First-principles data

Compound  Symmetry  Case  Method  Remark  Highest phonon wavenumber at q = 0 (without LO–TO splitting) [cm-1]  observed
SnTi2Sr3O9  P-3m1  -  r2SCAN  without LO-TO splitting  835  -
ordered HgS0.75Se0.25  P3m1  -  PBEsol  without LO-TO splitting  275  -
CdPt5As  P4/mmm  -  HSE12  without LO-TO splitting  236  -
Ir3In  Pm-3m  -  SG4  without LO-TO splitting  208  -
cobalt monoboride  Cmcm  -  HSE06  without LO-TO splitting  727  -
V2HfSiC4  P3m1  on the lattice of HfCr2SiC4  HSE06  without LO-TO splitting  782  -
KNa2Sb  Fm-3m  -  PBEsol  without LO-TO splitting  149  -
GaCu2Zn4  I4/mmm  -  PBEsol  without LO-TO splitting  258  -
Ni2Pt3Ru  P3m1  on the lattice of RuCo3Ni2  PBEsol  without LO-TO splitting  436  -
beta-tellurium trioxide  -  at 8 GPa  PBEsol  without LO-TO splitting  829  -
distrontium cuprate  Immm  +2.4% biaxial strain in the (001) plane, other dimensions held  PBEsol  without LO-TO splitting  486  -
lead metasilicate  Pm-3m  -4.5% biaxial strain in the (001) plane, other dimensions held  r2SCAN  without LO-TO splitting  735  -
TiAsH  F-43m  -  MACE-MPA-0 (machine-learned potential)  without LO-TO splitting  338  -
AgAu2W  P4/mmm  -  PET-MAD-S 1.6 (machine-learned potential)  without LO-TO splitting  151  -
AlInBP3  Cm  -  PET-MAD-S 1.6 (machine-learned potential)  without LO-TO splitting  667  -
InPS3Se  P1  +3% uniaxial strain along [001], other dimensions held  r2SCAN  without LO-TO splitting  538  -
In3VO4Cl4  Fmm2  -  rVV10  without LO-TO splitting  610  -
dizirconium silicide  I4/mcm  -0.8% biaxial strain in the (001) plane  HSE06  without LO-TO splitting  350  -
Mg2BaSb2  Fddd  -  PBEsol  without LO-TO splitting  279  -
CuSr  R-3m  -  PBEsol  without LO-TO splitting  188  -
Al2In3N4Sb  Imm2  -  PET-OMat-S (machine-learned potential)  without LO-TO splitting  646  -
LuZnRbBr6  P312  -  PBEsol  without LO-TO splitting  184  -
CuK3C4N4  R3c  -  r²SCAN+D3(BJ)-ATM  without LO-TO splitting  2148  highest zone-centre phonon 2094 cm⁻¹ (polarized infrared spectroscopy)
La2Sc2Ge2N  I4/mmm  -  HSE06  without LO-TO splitting  423  -
InIrFeHf  F-43m  -2.4% biaxial strain in the (110) plane  PET-MAD-S 1.6 (machine-learned potential)  without LO-TO splitting  241  -
TiLiCsF6  P312  -  PBEsol  without LO-TO splitting  598  -
Pb3HgS4  P4/mmm  -  r2SCAN  without LO-TO splitting  268  -
Ge7Si3  Imm2  -  r2SCAN  without LO-TO splitting  407  -
rucklidgeite (Bi2PbTe4)  -  -  LDA  without LO-TO splitting  141  -
SbAsN6  R3  +1.5% uniaxial strain along [11-20], other dimensions held  PBEsol  without LO-TO splitting  913  -
AgBa2KBr6  R3  -  MACE-MPA-0 (machine-learned potential)  without LO-TO splitting  127  -
HgNi2Sc3  P4/mmm  -  PBEsol  without LO-TO splitting  255  -